First-principles data

[DFT (PBE)] YLuSe2F2 in R-3m, +1.6% biaxial strain in the (0001) plane: volume = 21.5 Å³/atom
[CHGNet 0.3.0 (machine-learned potential)] Sc2In2AlN5 in C2/m, monoclinic, +1.5% uniaxial strain along [010]: volume = 11.6 Å³/atom
[DFT (PBE)] YSc6InN8 in C2/m, monoclinic: volume = 12.2 Å³/atom
[PET-OMat-S (machine-learned potential)] PbCrO3 in Pm-3m, cubic (remark: not the ground state): volume = 11.9 Å³/atom
[DFT (PBEsol)] TiCu in P-6m2, hexagonal, at 1.5 GPa: volume = 13.6 Å³/atom [experiment: TiCu (P4/mmm) at ambient pressure: volume = 14.08 Å³/atom (diffraction)]
[PET-OMat-S (machine-learned potential)] In5P4Sb in R3m, rhombohedral, +1% biaxial strain in the (11-20) plane: volume = 28.7 Å³/atom
[DFT (PBE)] AsP4TaO10 in Pc: volume = 15.1 Å³/atom
[DFT (PBE)] ScInN2 in C2/m, +0.8% biaxial strain in the (001) plane: volume = 12.4 Å³/atom
[PBE+U] Mg3Al in Pm-3m, cubic: volume = 21.1 Å³/atom
[DFT (PBE)] In3SbP2 in I-4m2, tetragonal, -1% biaxial strain in the (110) plane: volume = 29.4 Å³/atom
[DFT (PBEsol)] A-gadolinium sesquioxide, -2% uniaxial strain along [11-20]: volume = 13.8 Å³/atom [experiment: unstrained Gd2O3 (Ia-3): volume = 15.70 Å³/atom (diffraction)]
[PBEsol+U] perovskite Ti3AlN, at 1.5 GPa: volume = 13.9 Å³/atom
[PET-OMat-S (machine-learned potential)] V2O5 in I4/mmm, at 7.5 GPa: volume = 15.1 Å³/atom [experiment: V2O5 (Pmmn) at ambient pressure: volume = 12.80 Å³/atom (292 K, diffraction)]
[rev-vdW-DF2] Sn2TiTaO6 in Pmm2, orthorhombic: volume = 13.0 Å³/atom
[DFT (PBE)] HoFeCrSi2 in Pbcm, orthorhombic: volume = 15.0 Å³/atom
[DFT (PBE)] Zr2Co2PSb in R3m, at 4.5 GPa: volume = 16.7 Å³/atom
[SevenNet-0 (machine-learned potential)] TiNbCu4 in F-43m, cubic, +1% biaxial strain in the (001) plane: volume = 13.5 Å³/atom
[SCAN] argentous fluoride (AgF) in Pm-3m, cubic, +2% biaxial strain in the (001) plane: volume = 13.3 Å³/atom [experiment: unstrained AgF (Fm-3m): volume = 14.89 Å³/atom (diffraction)]
[DFT (PBEsol)] Zr3V2N5 in R-3m, rhombohedral, at 15 GPa: volume = 10.0 Å³/atom
[r2SCAN+rVV10] mercury monochloride (HgCl) in Pm-3m, cubic: volume = 22.9 Å³/atom [experiment: HgCl (I4/mmm): volume = 27.35 Å³/atom (diffraction)]
[PBE+D3(BJ)] WMoTe4 in P21/m, monoclinic, +3.6% uniaxial strain along [100]: volume = 24.6 Å³/atom
[PBE+D4] Ga2AlNAs2 in I-4m2, tetragonal: volume = 18.6 Å³/atom
[DFT (PBE)] HfNbCN in R3m, rhombohedral, +3% uniaxial strain along [1-100]: volume = 11.8 Å³/atom
[DFT (PBE)] Mo3IrO8 in R-3, rhombohedral: volume = 10.3 Å³/atom